DFT results

Al4As3Sb [Amm2]
functional: GFN1-xTB (tight binding)
volume: 22.6 Å³/atom

CSi5 [I-4m2]
functional: GGA-PBEsol
volume: 16.4 Å³/atom

Sn2CdZnAs2P2 [P1]
functional: GGA-PBEsol
volume: 25.0 Å³/atom

AlInSbAs [P3m1]
functional: GGA-PBE
volume: 29.8 Å³/atom

GaBAs2 [R3m]
functional: PET-OMat-S (machine-learned potential)
volume: 18.7 Å³/atom

ordered Mg0.5Zn0.5O [P4/mmm]
functional: revPBE
volume: 10.1 Å³/atom

Rh2Ru [P-3m1]
functional: GGA-PBEsol
volume: 13.4 Å³/atom

MoWS2O2 [Cmmm]
functional: r²SCAN
volume: 14.4 Å³/atom

NiCu2Au [P2/m]
functional: EAM (force field)
volume: 13.0 Å³/atom

cadmium monoantimonide (CdSb) [Pbca]
functional: r²SCAN
volume: 29.4 Å³/atom
observed: volume 28.46 Å³/atom (diffraction)

elemental iron (Fe) [Fm-3m]
functional: WC
remark: doubtful
volume: 10.0 Å³/atom
observed: volume 11.58 Å³/atom (diffraction)

AuTa2Zr [Ama2]
functional: PET-MAD-S 1.6 (machine-learned potential)
volume: 18.7 Å³/atom

TaNbP2 [P-6m2]
functional: GGA-PBE
volume: 16.0 Å³/atom

zinc monoxide (ZnO) [F-43m]
functional: GGA-PBE
volume: 12.3 Å³/atom
observed: ZnO (P63mc): volume 11.90 Å³/atom (293 K, diffraction)

MgZnHgTe3 [Imm2]
functional: GGA-PBEsol
volume: 31.8 Å³/atom

AlGaO3 [R32]
functional: GGA-PBEsol
volume: 9.1 Å³/atom

SrBaLi2B6S12 [P1]
functional: PBE+D3
volume: 21.3 Å³/atom

GaInSc3Zr [P3m1]
functional: GGA-PBE
volume: 21.7 Å³/atom

InSc5N6 [C2/m]
functional: GGA-PBE
volume: 11.8 Å³/atom

B20 manganese silicide
functional: SevenNet-0 (machine-learned potential)
volume: 11.6 Å³/atom
observed: volume 11.84 Å³/atom (diffraction)

B6N3AsP2 [P31m]
functional: GGA-PBEsol
volume: 9.0 Å³/atom

ordered InAs0.5P0.5 [P3m1]
functional: GGA-PBEsol
volume: 26.7 Å³/atom

HfSiC2 [R3m]
functional: SevenNet-l3i5 (machine-learned potential)
volume: 13.6 Å³/atom

nickel disilicide (NiSi2) [Fm-3m]
functional: GGA-PBE
volume: 13.5 Å³/atom
observed: volume 13.17 Å³/atom (diffraction)

GaTe [I4/mcm]
functional: GGA-PBE
volume: 28.6 Å³/atom
observed: GaTe (C2/m): volume 29.94 Å³/atom (diffraction)

Ga12Te9SeS2 [P31m]
functional: PBE+D3(BJ)
volume: 28.1 Å³/atom

CoPtNi [P4/nmm]
functional: GGA-PBEsol
volume: 12.1 Å³/atom

ordered Mg0.5Cd0.5Te [R3m]
functional: GGA-PBE
volume: 35.3 Å³/atom

barium rhenium hydride (BaReH9) [P63/mmc]
functional: GGA-PBE
volume: 10.5 Å³/atom

NiSn4 [Ccce]
functional: PET-OMat-S (machine-learned potential)
volume: 23.4 Å³/atom

Si4GeCSn2 [Cm]
functional: GGA-PBEsol
volume: 20.7 Å³/atom

NiPdGeSi [Pmn21]
functional: MACE-MPA-0 (machine-learned potential)
volume: 14.3 Å³/atom